DFT results

PBE+D3 run on rhombohedral MgF2 (magnesium difluoride) (R-3m, No. 166) finished: volume = 11.4 Å³/atom; vs experiment: MgF2 (P42/mnm): volume 10.87 Å³/atom (diffraction)
PBEsol run on orthorhombic Zr2LaNaO6 (Amm2, No. 38) finished: volume = 13.8 Å³/atom
MACE-MPA-0 (machine-learned potential) run on RuIn3 (P42/mnm), +2.4% biaxial strain in the (001) plane finished: volume = 23.3 Å³/atom
PBE+D3(BJ) run on Hf3Zr2S10 (C2/m), +1% uniaxial strain along [010] finished: volume = 21.8 Å³/atom
SevenNet-0+D3(BJ) (machine-learned potential) run on InAlAsSb (Pmm2), +0.75% biaxial strain in the (100) plane finished: volume = 28.8 Å³/atom
PET-MAD-S 1.6 (machine-learned potential) run on tetragonal SnHfPb2O6 (I4mm, No. 107), at 6 GPa finished: volume = 13.5 Å³/atom
r²SCAN run on L10 NiCu (P4/mmm), -2.4% biaxial strain in the (001) plane finished: volume = 10.7 Å³/atom
PBE run on tetragonal ZnMgF4 (P-421m, No. 113) finished: volume = 11.8 Å³/atom
EAM (force field) run on orthorhombic Ni2PdPtFe4 (Pmm2, No. 25), -4.5% biaxial strain in the (100) plane finished: volume = 11.7 Å³/atom
PBEsol run on Ni (Fm-3m) finished: volume = 10.4 Å³/atom; vs experiment: volume 10.94 Å³/atom (diffraction)
r²SCAN run on Sc3TiN4 (Pm-3m), +2% uniaxial strain along [111] finished: volume = 11.0 Å³/atom
MACE-MPA-0 (machine-learned potential) run on cubic TiTe2 (titanium(IV) telluride) (Fd-3m, No. 227) finished: volume = 28.2 Å³/atom; vs experiment: TiTe2 (P-3m1): volume 26.76 Å³/atom (diffraction)
EAM (force field) run on monoclinic AlCuCo (Pm, No. 6), at 2.5 GPa finished: volume = 13.2 Å³/atom
MACE-MPA-0 (machine-learned potential) run on monoclinic NiTi3Si4 (Pm, No. 6), +1.5% uniaxial strain along [001] finished: volume = 14.1 Å³/atom
PBE+D3(BJ) run on ZrSn3Se8 (P-3m1), +3% uniaxial strain along [1-100] finished: volume = 25.5 Å³/atom
PBEsol run on rock-salt barium sulphide (Fm-3m, No. 225) finished: volume = 31.7 Å³/atom; vs experiment: volume 32.58 Å³/atom (diffraction)
rigid-ion Morse (force field) run on monoclinic GeSi3O8 (C2/m, No. 12), +1.5% biaxial strain in the (100) plane finished: volume = 8.8 Å³/atom
MACE-MPA-0 (machine-learned potential) run on rhombohedral Nb2Zr2HfN5 (R3m, No. 160), +1% uniaxial strain along [0001] finished: volume = 11.6 Å³/atom
PET-OMAD-S (machine-learned potential) run on L12 AuAg3 (Pm-3m, No. 221) finished: volume = 16.6 Å³/atom
r²SCAN run on GaAl7P8 (Pm), +2% uniaxial strain along [010] finished: volume = 20.7 Å³/atom
PBE run on MgCdZn2S4 (P3m1), -3% uniaxial strain along [0001] finished: volume = 22.0 Å³/atom
PET-OMat-S (machine-learned potential) run on GaB3P4 (P-43m), P-42m order finished: volume = 13.8 Å³/atom
PBEsol run on monoclinic SnC2O6 (C2, No. 5) finished: volume = 9.9 Å³/atom
PET-MAD-S 1.6 (machine-learned potential) run on Mg3BiPAs2 (P-6m2) finished: volume = 29.5 Å³/atom
GFN1-xTB (tight binding) run on trigonal SiGe (P3m1, No. 156) finished: volume = 23.1 Å³/atom
MACE-MPA-0 (machine-learned potential) run on trigonal Ga2NAs (P3m1, No. 156) finished: volume = 17.3 Å³/atom
PET-OMat-S (machine-learned potential) run on W3TeO12 (Cm), at 5 GPa (remark: doubtful) finished: volume = 13.9 Å³/atom
PBEsol run on rhombohedral Li2GeMoSe6 (R-3, No. 148) finished: volume = 19.6 Å³/atom
PBE run on rhombohedral GaScO3 (R-3, No. 148) finished: volume = 11.0 Å³/atom
r²SCAN run on rhombohedral MoTa2HfC4 (R3m, No. 160), -3% uniaxial strain along [1-100] finished: volume = 11.0 Å³/atom
PBE run on monoclinic In2ScYN4 (C2/m, No. 12) finished: volume = 13.1 Å³/atom
CHGNet 0.3.0 (machine-learned potential) run on monoclinic V3HfO8 (C2/m, No. 12) finished: volume = 10.9 Å³/atom